First-principles data

| crystal | symmetry | case | theory | remark | work function Φ [eV] | expt. |
|---|---|---|---|---|---|---|
| (100) monoclinic Ta₆Ru₅Rh surface | C2/m | d_slab = 18.7 Å | GGA-PBEsol | - | 4.6 | - |
| (101) tetragonal Mg₅Pt₃ surface | I4/mcm | d_slab = 7.0 Å | N12 | - | 3.4 | - |
| (100) tetragonal YRuSn₃ surface | I4mm | d_slab = 9.3 Å | DFT-LDA | doubtful: the cells may differ in a second way, such as a distortion that only some of them made, so their differences needn't come from the stated change | 4.4 | - |
| HfZrTi2N4 | P4mm | (110) surface, 4.4 Å film | r²SCAN+rVV10 | - | 2.9 | - |
| monoclinic NbTi₂Te₆ | C2/m | two-dimensional (2D) nanosheet, 2L | MS-PBEl | - | 4.6 | - |
| ScRu2P2 | I4/mmm | (100) surface, 6.0 Å film | r2SCAN meta-GGA | - | 4.5 | - |
| WReS3Se | - | sheet | N12 | doubtful | 4.2 | - |
| (100) tetragonal Hf₂WSi₂ surface | P4/mbm | d_slab = 13.2 Å | GGA-PBEsol | - | 4.2 | - |
| (100) tetragonal Ni₂AuIn₂ surface | P4/mbm | d_slab = 3.4 Å | r2SCAN meta-GGA | - | 4.2 | - |
| (110) MnP-type iridium monosilicide surface | Pnma | d_slab = 9.8 Å | GGA-PBEsol | - | 4.9 | IrSi (Pnma): work function 5.08 eV (photoemission in UHV) |
| Mg2NiSi | P63/mmc | (11-20) surface, 6.1 Å film | MS-PBEl | - | 3.9 | - |
| (101̄0) hexagonal Y₃PdAl₃Si₂ surface | P6̄2m | d_slab = 11.8 Å | r2SCAN meta-GGA | - | 2.9 | - |
| Fe₄CoAl | - | (110) thin film, thickness ≈ 8 Å, Sn substituted for the outermost Al | AM05 | - | 4.4 | - |
| HfZrTiS₆ | - | substitutional Cl on the S site (next to 2 Hf and 1 Zr) in a sheet, x_Cl = 5.56% | TM | doubtful | 5.3 | - |
| Au₂In₃ | - | (0001) thin film, thickness ≈ 13 Å, Pd substituted for the outermost In | r2SCAN meta-GGA | doubtful | 4.6 | - |
| (100) orthorhombic YAu surface | Cmcm | d_slab = 7.4 Å | r2SCAN meta-GGA | - | 3.2 | - |